## In4AlAs5 (C2), (30-1) surface
r2SCAN results
surface formation energy: 0.6 J/m2

## NaSrAlH2F4 (P3)
r²SCAN+rVV10 results
E_form: -2.7 eV per atom

## fergusonite YNbO4
PBEsol results
average volume per atom: 12 Å^3/atom
measured: volume = 12.36 Å³/atom (diffraction)

## CsLa2PS2 (P-3m1)
r²SCAN+rVV10 results
shear modulus G: 28 GPa
Young modulus: 71 GPa